DFT results

Task: estimate the r2SCAN+U result for brannerite-type ZnV2O6 in C2/m.
Answer: calculated bandgap energy 2.6 eV
Measurements on it find a band gap of 2.09 eV (powder, diffuse reflectance).

Q: What does hybrid DFT (HSE06) give for Ge3W4Se3S8 in No. 143?
A: The calculated bandgap energy is 1.6 eV.